The O(N) defect (next to 4 V and 2 W) in V2W2CN3 (Fmm2) (1 of 9 replaced) was studied in PBEsol, where its electronic density of states near the Fermi level (within about 0.4 eV) equals 0.388 states/eV per atom.
The La(Ca) defect in calcium-intercalated graphite (CaC6) (1 of 8 replaced) was studied in MS-B86bl, where its electronic density of states near the Fermi level (within about 0.4 eV) equals 0.200 states/eV per atom.
The Ag(i)^{×} defect in AgSn2InTe4 (P2/m) (supercell of 32 atoms) was studied in PBEsol, where its electronic density of states near the Fermi level (within about 0.4 eV) equals 0.363 states/eV per atom.
Ca2HfPt7P3 (I-4m2) was studied in PBEsol, where its electronic density of states near the Fermi level (within about 0.4 eV) equals 0.334 states/eV per atom.
Mn2Ni4Au2N (I4/mmm) was studied in r²SCAN (remark: not the ground state), where its electronic density of states near the Fermi level (within about 0.4 eV) equals 0.542 states/eV per atom, its spin polarization around the Fermi energy equals -16.96 % and its highest spin moment of any atom equals 3.627 μ_B.
Within r²SCAN, the Cl(S) defect (3-fold site) in UMo6S8 (R-3) (with 6.25% chlorine) is found to have an electronic density of states near the Fermi level (within about 0.4 eV) of 0.360 states/eV per atom, a spin polarization around the Fermi energy of 64.04 %, a net magnetic moment of the simulation cell (spin only) of 5.006 μ_B and a highest spin moment of any atom of 2.570 μ_B.
The Si(As) defect in AsP3 (R3m) (1 of 16 replaced) was studied in r2SCAN+D3(BJ), where its electronic density of states near the Fermi level (within about 0.4 eV) equals 0.140 states/eV per atom.
Within optB88-vdW, the V(Nb)^{×} defect (site 5 of 6) in Nb10Ga3Sn3 (P1) (supercell of 32 atoms) is found to have an electronic density of states near the Fermi level (within about 0.4 eV) of 0.661 states/eV per atom.
The V(Al)^{×} defect (4-fold site) in Ti2CoAl2 (I4mm) (supercell of 25 atoms) was studied in HSE06, where its electronic density of states near the Fermi level (within about 0.4 eV) equals 0.539 states/eV per atom.
Within PBEsol, Ta substituting for W in W (Im-3m) (1 in 32) is found to have an electronic density of states near the Fermi level (within about 0.4 eV) of 0.506 states/eV per atom.
Within HSE06, Sc2MoAl3 (R-3m) is found to have an electronic density of states near the Fermi level (within about 0.4 eV) of 0.528 states/eV per atom.
Within OFR2, Zr substituting for Sc (8-fold site) in Sc3Zn2Ga (P-3m1) (1 in 18) is found to have an electronic density of states near the Fermi level (within about 0.4 eV) of 0.670 states/eV per atom.
Within r²SCAN, N substituting for C in Nb2GaC MAX phase (P63/mmc) (1 in 8) is found to have an electronic density of states near the Fermi level (within about 0.4 eV) of 0.393 states/eV per atom.
The Vac(V)^{×} defect in Zr2Ti2VC5 (R-3m) (supercell of 40 atoms) was studied in LDA, where its electronic density of states near the Fermi level (within about 0.4 eV) equals 0.291 states/eV per atom.
MgIrCuAl (F-43m) was studied in vdW-DF-C09 (remark: doubtful: the k-mesh, or the interpolation on it, may be too coarse), where its electronic density of states near the Fermi level (within about 0.4 eV) equals 0.370 states/eV per atom.
Within PBEsol, the V(Zn)^{×} defect in Ni9ZnSi2 (P4/mmm) (supercell of 48 atoms) is found to have an electronic density of states near the Fermi level (within about 0.4 eV) of 0.989 states/eV per atom, a spin polarization around the Fermi energy of -21.97 %, a net magnetic moment of the simulation cell (spin only) of 7.605 μ_B and a highest spin moment of any atom of 0.421 μ_B.
Within HSE06, the Sc(Pt) defect (next to 3 Pt and 3 Te) in mitrofanovite Pt3Te4 (1 of 12 replaced) is found to have an electronic density of states near the Fermi level (within about 0.4 eV) of 0.313 states/eV per atom.
D022 MoNi3 (I4/mmm) was studied in r2SCAN+rVV10, where its electronic density of states near the Fermi level (within about 0.4 eV) equals 0.736 states/eV per atom.
Within HSE06, the Y(Pd) defect (next to 5 Pd and 5 Ti) in Ti3Pd5 (P4/mmm) (1 of 20 replaced) is found to have an electronic density of states near the Fermi level (within about 0.4 eV) of 0.474 states/eV per atom.
Within SG4, W3MoCrN5 (P3m1) is found to have an electronic density of states near the Fermi level (within about 0.4 eV) of 0.622 states/eV per atom.
Ag3Al5 (P-4m2) was studied in PBEsol, where its electronic density of states near the Fermi level (within about 0.4 eV) equals 0.367 states/eV per atom.
NdPdSb2 (P4/nmm) was studied in PBEsol+SOC, where its electronic density of states near the Fermi level (within about 0.4 eV) equals 1.880 states/eV per atom, its highest spin moment of any atom equals 3.021 μ_B and its max. abs. orbital moment on a single atom equals 2.295 μ_B.
Within r2SCAN+D3(BJ), Ti substituting for Mo (site 1 of 5) in TaWMo5 (I4mm) (1 in 25) is found to have an electronic density of states near the Fermi level (within about 0.4 eV) of 0.476 states/eV per atom.
Within N12, LaYP2 (P4/mmm) is found to have an electronic density of states near the Fermi level (within about 0.4 eV) of 0.135 states/eV per atom.
Within r2SCAN+SOC, the Zn(Si) defect (3-fold site) in Yb3Si5 (P31m) (1 of 15 replaced) is found to have an electronic density of states near the Fermi level (within about 0.4 eV) of 3.491 states/eV per atom.
Within LDA, a neutral Pt vacancy (next to 5 Pt and 5 Ti) in Ti3Pt5 (P4/mmm) (32-atom cell) is found to have an electronic density of states near the Fermi level (within about 0.4 eV) of 0.671 states/eV per atom.
A neutral Co vacancy in CoAl3 (P-3m1) (36-atom cell) was studied in r2SCAN+rVV10, where its electronic density of states near the Fermi level (within about 0.4 eV) equals 0.470 states/eV per atom, its spin polarization around the Fermi energy equals -24.00 %, its net magnetic moment of the simulation cell (spin only) equals 6.876 μ_B and its highest spin moment of any atom equals 1.020 μ_B.
A neutral Ir-on-Al antisite (13-fold site) in Ir2CoAl4 (R-3m) (28-atom cell) was studied in PBEsol, where its electronic density of states near the Fermi level (within about 0.4 eV) equals 0.594 states/eV per atom.
Within PBEsol, LaV6Sn6 (P6/mmm) is found to have an electronic density of states near the Fermi level (within about 0.4 eV) of 0.685 states/eV per atom, a GH of 86.92 GPa, a VRH-averaged elastic modulus E of 213.1 GPa, a stiffness matrix element C11 of 240.5 GPa, a stiffness matrix element C12 of 75.89 GPa and a stiffness matrix element C13 of 63.95 GPa.
A neutral As vacancy in GaB2As2Sb (Cm) (30-atom cell) was studied in PBEsol (remark: doubtful: a label or description may not fit the structure that was computed), where its electronic density of states near the Fermi level (within about 0.4 eV) equals 0.137 states/eV per atom.
Within HSE06, the Zn(Mn) defect in L12 MnNi3 (Pm-3m) (1 of 8 replaced) is found to have an electronic density of states near the Fermi level (within about 0.4 eV) of 0.354 states/eV per atom, a spin polarization around the Fermi energy of -38.16 %, a net magnetic moment of the simulation cell (spin only) of 42.29 μ_B and a highest spin moment of any atom of 3.911 μ_B.
Within vdW-DF2, ZnV2O4 (I41/amd) is found to have an electronic density of states near the Fermi level (within about 0.4 eV) of 0.626 states/eV per atom and a highest spin moment of any atom of 1.636 μ_B. When it is measured, the ordered moment is 0.65 μB (for V, 1.8 K, neutron powder diffraction).